DFT results

With r²SCAN, we obtain for BaAl₂O₄ (barium monoaluminate) [P6₃22] a formation energy of -3.32 eV/atom. Measurements on BaAl2O4 (P63) find a formation enthalpy of -2326 kJ/mol.

With r²SCAN, we obtain for Li3WO3N [R3m] a formation energy of -1.96 eV/atom.

Calculations on GaF₃ (gallium trifluoride) [Pm3̄m] with r²SCAN yield a volume of 13.3 Å³/atom. As measured, GaF3 (R-3c) has a volume of 11.77 Å³/atom (293 K, diffraction).

With r2SCAN+rVV10, we obtain for TaOI₂ [Pmma] (temperature: 300) a lattice thermal conductivity in r2SCAN with dispersion forces at 300 K in the best direction of 21.9 W/(m K), a mean lattice thermal conductivity with one isotope of each element at 300 K by the Boltzmann equation in r2SCAN of 11.49 W/(m K), a share of the heat-carrying phonons' scattering that is by four-phonon collisions at 300 K by the Boltzmann equation in r2SCAN of 9 %, a free path beyond which half of the heat is carried at 300 K by the Boltzmann equation in r2SCAN of 27.3 nm, a lattice thermal conductivity along a at 300 K by the Boltzmann equation in r2SCAN of 0.86 W/(m K) and a lattice thermal conductivity along b at 300 K by the Boltzmann equation in r2SCAN of 21.87 W/(m K).